DFT-r2SCAN run on Co3Be5 (Cmmm), (100) surface, no spin finished: surface energy per unit area = 2.95 J m⁻²
r²SCAN, for its lowest face run on B2CoSc (Pnma, #62) finished: γs = 2.28 J m⁻², work function Φ = 2.80 eV
DFT-r2SCAN run on DyMg2Ru (Pnma, #62) finished: compression modulus = 74 GPa
r²SCAN+rVV10 run on GaSc5Te4 (Cmcm, #63) finished: net spin moment = 0.00 Bohr magnetons per atom
DFT-HSE06 run on AgZnGaS3 (C2221) finished: computed band-gap energy = 2.40 eV
DFT-r2SCAN run on orthorhombic perovskite bismuth indate (Pna2_1, #33) finished: r2SCAN electronic dielectric constant = 5.37
DFT-r2SCAN run on Ga2TiZn (P4/mmm, #123), (111) surface finished: surface energy per unit area = 1.23 J m⁻²
optB86b-vdW run on titanium tritelluride (P2_1/m, #11) finished: computed band-gap energy = 0.00 eV
DFT-r2SCAN run on CaGe7P10 (P1, #1) finished: e33,max = 0.93 C/m², maximum longitudinal piezoelectric strain coefficient = 22.4 pC/N, maximum longitudinal piezoelectric voltage coefficient = 126.8 mV m/N, hydrostatic piezoelectric coefficient dh = 11.2 pC/N, largest squared coupling factor of the longitudinal thickness mode = 6.8 %, highest e31,f of a substrate-clamped film = 0.84 C/m²
r²SCAN+U, with Gd³⁺ and U = 5 eV run on Gd3Y5O12 (P1), U: 5, valence: 3 finished: r2SCAN+U bandgap with 4f electrons treated as valence = 4.36 eV
DFT-r2SCAN run on Ga6Ho (P4/nbm, #125), (110) surface finished: surface energy per unit area = 0.92 J m⁻²
DFT-r2SCAN run on VAlB (Cmcm), (010) surface finished: work function φ = 3.18 eV
r²SCAN+U+rVV10 run on 2H-CuO2Y (P6_3/mmc, #194) finished: volume = 15.2 A^3/atom
r²SCAN+rVV10 run on BiPd2Pt (Pmma, #51) finished: modulus of rigidity = 32 GPa, elastic modulus = 90 GPa
r²SCAN+U run on GaCrO3 (R-3) finished: formation energy per atom = -2.26 eV per atom
DFT-HSE06 run on BaNb2O6 (C2221) (remark: without LO-TO splitting) finished: highest Γ-point phonon frequency = 931 cm-1
r²SCAN+rVV10 run on ordered Ca2ZnGe1.25Si0.75O7 (P1, #1) finished: density = 4.05 g/cm³, decomposition energy ΔEd (compound minus competing phases) = 8 meV atom⁻¹, cohesive energy (E_coh) = 5.56 eV per atom
DFT-r2SCAN run on GdNiZn (P-62m), (11-21) surface (remark: on the GdNi side of (11−21), next to Gd and Ni) finished: EFS(H2S dissociation, adjacent fragments, r²SCAN) = -2.47 eV
DFT-r2SCAN run on Dy3CrO6 (R-3) finished: compression modulus = 166 GPa
DFT-PBEsol run on Nb2Co3Ge (P63/mmc) finished: compression modulus = 243 GPa
r²SCAN+rVV10 run on PdSe6Ta2 (C2/m, #12) finished: computed band-gap energy = 0.00 eV [expt.: band gap = 0 eV (a metal, no gap)]
DFT-HSE06 run on AgCdCuS4Si (I-4, #82) finished: net spin moment = 0.00 Bohr magnetons per atom
r²SCAN+U+rVV10 run on Ni5O8 (R-3m, #166), (0001) surface finished: ionization energy = 5.07 eV
G0W0 with spin-orbit coupling run on Ag2BeS4Si (I-4, #82) finished: computed band-gap energy = 3.60 eV